Simulation summary

Crystal & Space group & System & Functional & Remark & Result & experiment \\
\hline
Al$_{4}$P$_{6}$S$_{18}$ & C2 & - & r²SCAN+rVV10 & - & ρ 2.53 g cm⁻³; energy relative to competing phases -15 meV/atom; E$_{coh}$ 3.89 eV atom⁻¹ & - \\
CaGePd & Pnma & - & r2SCAN & - & formation energy per atom -0.81 eV atom⁻¹ & - \\
Ge$_{2}$InPd$_{8}$ & Immm & - & r2SCAN & - & shear modulus G 49 GPa; modulus of elasticity 134 GPa & - \\
InNTm$_{3}$ & Pm$\bar{3}$m & - & r²SCAN+rVV10 & - & compression modulus 105 GPa & - \\
cadmium indium selenide (CdIn$_{2}$Se$_{4}$) & I$\bar{4}$2m & - & G0W0 with spin-orbit coupling & - & calculated band gap 1.82 eV & CdIn2Se4 (P-42m): band gap = 1.55 eV (photocurrent spectral response in a photoelectrochemical cell) \\
BaBe13 & Fm-3c & - & PBEsol & - & V/N 10.4 Å3/atom & - \\
AgPPtS$_{2}$ & P2$_{1}$/c & element: S & the Bethe-Salpeter equation for an X-ray absorption spectrum (on r²SCAN's bands) & at one of S's 2 sites & Bethe–Salpeter S 1s photoabsorption cross section at the lowest-energy peak 0.33 Mb & - \\
Mn$_{3}$O$_{12}$Se$_{4}$ & P2$_{1}$/c & - & r²SCAN+U+rVV10 & - & V/N 13.7 Å3/atom & - \\
wurtzite lanthanum nitride & - & temperature: 300, mass of: N, mass: 68.0 & Boltzmann equation in the hybrid HSE06, with N's mass set to 68 & - & wave-like tunneling fraction of κ$_{L}$ at 300 K from the HSE06 Boltzmann transport equation with one element's atomic mass altered 0.60 %; 4ph share of the total scattering rate of heat-carrying phonons at 300 K (HSE06 phonon BTE, mass substitution on one element) 4.2 %; phonon mean free path at 50% cumulative lattice thermal conductivity at 300 K (BTE, HSE06, one element's mass changed) 29.9 nm; HSE06 phonon BTE thermal conductivity in the a direction at 300 K with a modified mass for one atomic species 13.84 W m⁻¹ K⁻¹; κ$_{ph}$,b (300 K, HSE06 BTE, modified mass for one atomic species) 13.84 W m⁻¹ K⁻¹; HSE06 phonon thermal conductivity in the c direction at 300 K from the Boltzmann transport equation with the mass of one atomic species changed 18.11 W m⁻¹ K⁻¹ & - \\
CaP$_{2}$Si & I$\bar{4}$2d & - & r²SCAN+rVV10 & - & formation energy per atom -0.80 eV atom⁻¹ & - \\
Sc$_{4}$Zn & I4/mmm & - & r2SCAN & - & compression modulus 63 GPa & - \\
PbSb$_{2}$Te$_{4}$ & R$\bar{3}$m & - & AMSET without the carriers' screening of phonons (r²SCAN's bands fitted to HSE06's, with spin-orbit coupling) & - & p-type Seebeck coefficient S (10¹⁹ cm⁻³, 600 K, AMSET) 259 uV/K; polar optical phonon scattering rate of holes in the pure crystal at 600 K 64.0 per ps & - \\
ordered GaAs$_{0.75}$P$_{0.25}$ & P$\bar{4}$3m & - & PBEsol, with HSE06's band energies & - & acoustic phonon contribution to electron resistivity (to the nearest 5%) 10 %; electron momentum relaxation time 340 fs; μ$_{e}$ (best axis, full e–ph matrix elements) 7000 cm²/Vs; magnitude of the thermoelectric power α for electron doping of 10¹⁸ cm⁻³ within that model 150 uV/K; n-type density-of-states effective mass from HSE06 bands 0.09 m_e; n-type weighted mobility μ$_{n}$(m$_{d}$*/m$_{0}$)^(3/2) 180 cm²/Vs & - \\
zeta-N$_{3}$Ti$_{4}$ & - & - & r2SCAN & - & net magnetic moment μ 0.00 μB per atom & - \\
ordered PtSe$_{0.25}$S$_{0.75}$ & P$\bar{4}$m2 & - & r²SCAN+rVV10 & - & formation energy per atom -0.46 eV atom⁻¹ & - \\
Ca$_{3}$O$_{7}$Ti$_{2}$ & I4/mmm & - & a fit to the RPA's screening (on r²SCAN's bands) & - & range-separation parameter μ 1.42 Å⁻¹ & - \\
Ag$_{3}$Sc & Pmmn & - & r2SCAN & - & formation energy per atom -0.21 eV atom⁻¹ & - \\
K2SnSe3 & P-1 & - & derived from AMSET without the carriers' screening of phonons (r²SCAN's bands fitted to HSE06's, with spin-orbit coupling), and from the phonons' Boltzmann equation (r²SCAN+rVV10) & - & ZT_max (n-type, T = 900 K, κ$_{ph}$ scaled from 300 K) 0.455 & - \\
Na$_{2}$O$_{6}$TeTi & R3 & - & the Bethe-Salpeter equation (on r²SCAN's bands) & - & S$_{1}$ exciton binding energy (BSE) 1.299 eV; energy of the lowest singlet exciton relative to the lowest triplet 150.1 meV; f$_{osc}$ (first bright exciton, optimal polarization) 0.3 per nm³; total oscillator strength f$_{tot}$ of the first bright exciton 0.233 per nm³; offset above S$_{1}$ of the lowest singlet exciton that is not optically dark 0.000 meV; energy of the first bright exciton relative to the lowest singlet 71 meV & - \\
V3Si2O8 & Pc & - & r²SCAN+U & without scattering by spins & κ$_{L}$ along a at 300 K (BTE, r2SCAN+U) 14.86 W m⁻¹ K⁻¹; lattice thermal conductivity along the b axis at 300 K (BTE, r2SCAN+U) 14.59 W m⁻¹ K⁻¹; κ$_{ph}$ ∥ c (300 K, BTE, r2SCAN with Hubbard U) 14.71 W m⁻¹ K⁻¹; lattice thermal conductivity along the most conductive direction at 300 K (BTE, r2SCAN+U) 14.93 W m⁻¹ K⁻¹; average κ$_{L}$ at 300 K without isotope scattering (r2SCAN+U, phonon BTE) 14.66 W m⁻¹ K⁻¹ & - \\
ordered CdTe$_{0.2}$S$_{0.8}$ & I$\bar{4}$ & - & r²SCAN with independent particles and HSE06's gap, where absorption reaches 1 per μm & - & optical absorption edge taken at α = 1 μm⁻¹ 2.01 eV & - \\
AgBaGe & Imm2 & - & r2SCAN & - & compression modulus 45 GPa & - \\
(2 0 1)-oriented RhSiTi surface & Pnma & - & r2SCAN & - & γ$_{surf}$ 2.37 J m⁻² & - \\
Nb$_{2}$PdTe$_{6}$ & C2/m & - & r²SCAN+rVV10 & - & compression modulus 33 GPa & - \\